r2SCAN meta-GGA run on VMoAs₂ in No. 26 finished: shear modulus = 93 GPa, Young's modulus = 225 GPa
r2SCAN meta-GGA run on Pd₇B₃ in No. 186, Cᵢ finished: binding energy of one added C atom = -2.56 eV, volume that one added C atom takes up = 10.2 Å³, change of the cell's net moment with one C atom added = 0.00 μB
r2SCAN meta-GGA run on La₂₇Ir₁₇Zn in No. 1, (101) surface plane finished: surface energy = 0.78 J/m2
RPBE run on Ag₂PbHgTe₃S in No. 8, (010) surface plane (remark: relaxed again to a volume 10% larger than its try's) finished: adsorption energy of H by RPBE = 0.54 eV
PET-MAD run on Dy2SeS in R-3m, (10-14) surface finished: adsorption energy of whole N2 by a learned potential, which relaxed the structures = -0.30 eV
r2SCAN meta-GGA run on NdRh2P2 in P4/nmm, (112) surface finished: work function = 4.07 eV
r²SCAN+rVV10 run on melilite-type Ba₂MgSi₂O₇ finished: formation energy = -3.27 eV/atom
r2SCAN meta-GGA run on Sr₃PbCl₈ in No. 139 finished: volume = 28.5 Å³/atom
r2SCAN meta-GGA run on Al₂C in No. 194, (101̄0) surface plane finished: surface energy = 1.27 J/m2
r²SCAN+rVV10 run on PF₅ in No. 194 finished: density = 2.80 g/cm³, energy above competing phases = -901 meV/atom, cohesive energy = 4.16 eV/atom
DFT (PBEsol) run on Sr₂Nb₈O₁₁ in No. 139 finished: volume = 13.0 Å³/atom
r2SCAN meta-GGA run on tau-boride Nb₂Co₂₁B₆ finished: formation energy = -0.19 eV/atom
r²SCAN+D4 run on Sb₈Se₃ in No. 166 finished: net magnetic moment = 0.00 μB/atom
RPBE run on ordered Hf₀.₂₅Ti₀.₇₅N in No. 221, (100) surface plane finished: adsorption energy of H by RPBE = -0.074 eV
HSE06 hybrid DFT run on CsNaS₃ in No. 36 finished: volume = 29.1 Å³/atom
derived from a search for surface states (r²SCAN+rVV10) run on AgCdAlTe₃ in No. 8 finished: share of the crystal's semilocal gap that the face keeps = 100 %
the study of a defect in HSE06 (with r²SCAN+rVV10's lattice and size correction) run on Ag2MgGeSe4 in I-4, N on Se's site finished: defect's acceptor level by HSE06, above the valence-band top = 0.35 eV, defect's deepest level by HSE06, from the nearer band edge = 0.35 eV
r²SCAN+rVV10 run on Rb₄MgCl₆ in No. 167 finished: bulk modulus = 20 GPa
r²SCAN+rVV10 run on Ag6Cd2Sn in P-1 finished: bulk modulus = 96 GPa
r2SCAN meta-GGA run on Pt₅In₂ in No. 66, (120) surface plane finished: work function = 4.99 eV
r2SCAN meta-GGA run on ZrTi₅C₃ in No. 12 finished: formation energy = -0.68 eV/atom
r2SCAN meta-GGA run on CePd3In2 in Pnma finished: volume = 19.8 Å³/atom; vs experiment: volume 19.53 Å³/atom (diffraction)
r2SCAN meta-GGA run on BaHf₇IrO₁₆ in No. 1, (12̄0) surface plane (remark: may be polar) finished: surface energy = 1.04 J/m2
r2SCAN meta-GGA run on Ta3AlC2 in P63/mmc finished: volume = 13.2 Å³/atom; vs experiment: volume 13.32 Å³/atom (293 K, diffraction)
r2SCAN meta-GGA run on Mg8PdPt2 in Immm finished: formation energy = -0.57 eV/atom
r2SCAN meta-GGA run on Ti₄CN₃ in No. 166, (011̄8) surface plane finished: work function = 3.05 eV
r2SCAN meta-GGA run on Ti₄Ga₃C₆ in No. 194 finished: density = 5.53 g/cm³, energy above competing phases = 255 meV/atom, cohesive energy = 5.96 eV/atom, states at Fermi level = 0.11 per eV per atom
r2SCAN meta-GGA run on ScNiBiO in No. 129 (remark: the magnetic order is undecided) finished: net magnetic moment = 0.08 μB/atom
DFT (PBEsol) run on Ta₆W in No. 148 finished: volume = 17.3 Å³/atom
derived from a search for surface states (r²SCAN+rVV10) run on BaCdPF in No. 129 finished: share of the crystal's semilocal gap that the face keeps = 90 %
r2SCAN meta-GGA run on TiW₃₁ in No. 225, (110) surface plane finished: surface energy = 3.51 J/m2
r²SCAN+D4 run on pyrophyllite dehydroxylate (Al₂Si₄O₁₁) finished: volume = 12.8 Å³/atom; vs experiment: volume 13.06 Å³/atom (diffraction)